cubic beryllium telluride [No. 216] was studied in vdW-DF3-opt2, where its K_0 equals 59 GPa. In the lab, it shows a bulk modulus of 66.8 GPa (zinc blende (B3), powder, 300 K).